1. tetragonal Sr2ZrTaO6 (space group P4/mmm, #123): SevenNet-0 (machine-learned potential) (remark: without LO-TO splitting) highest zone-center phonon 644 cm-1
2. tetragonal La2RhCuSb4 (space group P-4m2, #115): PBEsol volume 24.3 Å³/atom
3. cubic Al3InN4 (space group Pm-3m, #221): r2SCAN volume 9.6 Å³/atom
4. Hf2ZrSnS8 (space group P2/m): vdW-DF-cx (remark: doubtful: it includes the strain energy of another functional's geometry) formation energy -1.38 eV/atom
5. orthorhombic BaCaZr2O6 (space group Amm2, #38): HSE06@PBE computed smallest direct gap 5.638 eV
6. trigonal WMoSSe3 (space group P3m1, #156), -1% isotropic strain within the (0001) plane: LDA computed band gap 0.69 eV
7. SnO, free-standing 2D crystal, +2% equibiaxial in-plane strain: PBEsol electron affinity 2.62 eV
8. orthorhombic CsCu2Br3 (space group Cmcm, #63), +0.5% [010] uniaxial strain: r2SCAN lattice constant a 9.667 Å, lattice constant b 12.69 Å, lattice constant c 5.761 Å, density 4.697 g/cm³, mean distance to the nearest neighbour 2.670 Å, shortest distance from Cs to its first shell of neighbours 3.672 Å [experimental value: CsCu2Br3 (Cmcm): a = 9.871, b = 12.348, c = 5.813 Å (diffraction, on the paper's own axes)]